HSE06@PBE run on AlGaN2 in P3m1 finished: calculated widest gap near the Fermi level = 4.115 eV, calculated gap between filled and empty levels = 4.115 eV
HSE06+D3(BJ) run on InGa5N6 in Pm finished: calculated widest gap near the Fermi level = 2.057 eV, calculated gap between filled and empty levels = 2.057 eV
PBE+D3 run on Li3N in P6/mmm, C substituting for N, under +1% of biaxial strain in the (0001) plane, 1 in 8 finished: calculated widest gap near the Fermi level = 0.541 eV, calculated gap between filled and empty levels = 0.000 eV [experiment: undoped Li3N (P6/mmm): band gap 2.2 eV (300 K)]
PBEsol0 run on w-boron nitride, zinc on the boron site, 1 in every 18 substituted finished: calculated widest gap near the Fermi level = 5.758 eV, calculated gap between filled and empty levels = 0.000 eV [experiment: undoped BN (h-BN, P63/mmc): band gap 6.1 eV]
DFT (PBEsol) run on Hf3ZrO8 in P-42m, neutral Zr_{Hf} center (site 2 of 2), 24 atoms per supercell finished: calculated widest gap near the Fermi level = 4.336 eV, calculated gap between filled and empty levels = 4.336 eV
HSE06@PBE run on diamond cubic silicon, C_{Si} center, substitution level 1/32 finished: calculated widest gap near the Fermi level = 1.093 eV, calculated gap between filled and empty levels = 1.093 eV [experiment: undoped Si (diamond cubic, Fd-3m): band gap 1.12 eV (300 K, absorptance spectroscopy with Tauc analysis)]
WC run on defect chalcopyrite cadmium thioaluminate in I-4 finished: calculated widest gap near the Fermi level = 2.805 eV, calculated gap between filled and empty levels = 2.805 eV [experiment: band gap 4.2 eV (tetragonal, approximate)]
r2SCAN meta-GGA run on La3Al3N2O6 in Cm, neutral La vacancy (next to 1 N and 3 O), 28-atom cell finished: calculated widest gap near the Fermi level = 2.415 eV, calculated gap between filled and empty levels = 0.557 eV
HSE06@PBE run on AlF3 in Pm-3m finished: calculated widest gap near the Fermi level = 9.757 eV, calculated gap between filled and empty levels = 9.757 eV [experiment: AlF3 (R-3c): band gap 11.0 eV (approximate value)]
DFT (PBEsol) run on rutile GeO2 in P42/mnm (remark: doubtful) finished: calculated widest gap near the Fermi level = 1.594 eV, calculated gap between filled and empty levels = 1.594 eV [experiment: band gap 4.68 eV (rutile, 10 K, optical absorption)]
PBE+D3(BJ) run on GaN (gallium nitride) in Cmc2_1, C_{N} center, 12.5% C-doped, under +1.2% (11-20) epitaxial strain finished: calculated widest gap near the Fermi level = 1.833 eV, calculated gap between filled and empty levels = 0.000 eV [experiment: undoped GaN (2H, P63mc): band gap 3.44 eV (direct)]
DFT (PBE) run on HfZr3O8 in Immm, neutral v_{O} center (site 1 of 3), 24 atoms per supercell finished: calculated widest gap near the Fermi level = 2.486 eV, calculated gap between filled and empty levels = 0.543 eV
HSE06@PBE run on Al3PAs2 in P3m1, neutral O_{i} center, 36 atoms per supercell finished: calculated widest gap near the Fermi level = 2.023 eV, calculated gap between filled and empty levels = 2.023 eV
HSE06+D3(BJ) run on Mg2Cd2STe3 in Pmm2 finished: calculated widest gap near the Fermi level = 1.962 eV, calculated gap between filled and empty levels = 1.962 eV
HSE03 run on Mg4SeTe3 in P3m1, neutral v_{Mg} center (site 3 of 4), biaxially strained by -1% in the (0001) plane (ordered-cell indices), supercell of 32 atoms finished: calculated widest gap near the Fermi level = 2.758 eV, calculated gap between filled and empty levels = 0.000 eV, largest spin moment on one atom = 0.316 μB
DFT-LDA run on InAl2As3 in P3m1 finished: calculated widest gap near the Fermi level = 0.726 eV, calculated gap between filled and empty levels = 0.726 eV
mBJ run on CdZn3O4 in P3m1, Al_{Zn} center (site 1 of 3), dopant: Al, 8.33% finished: calculated widest gap near the Fermi level = 1.332 eV, calculated gap between filled and empty levels = 0.000 eV [experiment: CdZn3O4 (alloy, P63mc): band gap 2.46 eV (film, near-band-edge luminescence)]
DFT (PBE) run on TiSi6C7 in R3m finished: calculated widest gap near the Fermi level = 0.932 eV, calculated gap between filled and empty levels = 0.932 eV
HSE06 hybrid DFT run on ScAl3O6 in R3, F substituting for O (site 1 of 2), 1 in 24 finished: calculated widest gap near the Fermi level = 6.569 eV, calculated gap between filled and empty levels = 0.029 eV, net spin moment of the cell = 0.999 μB, largest spin moment on one atom = 0.351 μB
HSE06+D3(BJ)-ATM run on wurtzite aluminum nitride in P6_3mc, neutral Al_{i} center, biaxially strained by +1% in the (0001) plane, cell of 36 atoms finished: calculated widest gap near the Fermi level = 2.180 eV, calculated gap between filled and empty levels = 0.476 eV, largest spin moment on one atom = 0.040 μB [experiment: undoped AlN (hexagonal, P63mc): band gap 6.0 eV]
PBE+D3 run on HgZnTe2 in P-4m2, neutral Zn interstitial, 32-atom cell finished: calculated widest gap near the Fermi level = 0.336 eV, calculated gap between filled and empty levels = 0.000 eV
PBE0@PBE run on Cd3HgTe4 in Pm finished: calculated widest gap near the Fermi level = 1.843 eV, calculated gap between filled and empty levels = 1.843 eV [experiment: Cd0.75Hg0.25Te (alloy, F-43m): optical gap 1.03 eV (film, electrodeposited, annealed at 300 C, optical absorption)]
PW91 run on CdInAlO4 in Imma, Sb substituting for Cd, 1 in 4 finished: calculated widest gap near the Fermi level = 0.880 eV, calculated gap between filled and empty levels = 0.000 eV
HSEsol run on RbLuSe2 in R-3m, Ba_{Rb} center, substitution level 1/7 finished: calculated widest gap near the Fermi level = 2.294 eV, calculated gap between filled and empty levels = 0.000 eV, largest spin moment on one atom = 0.100 μB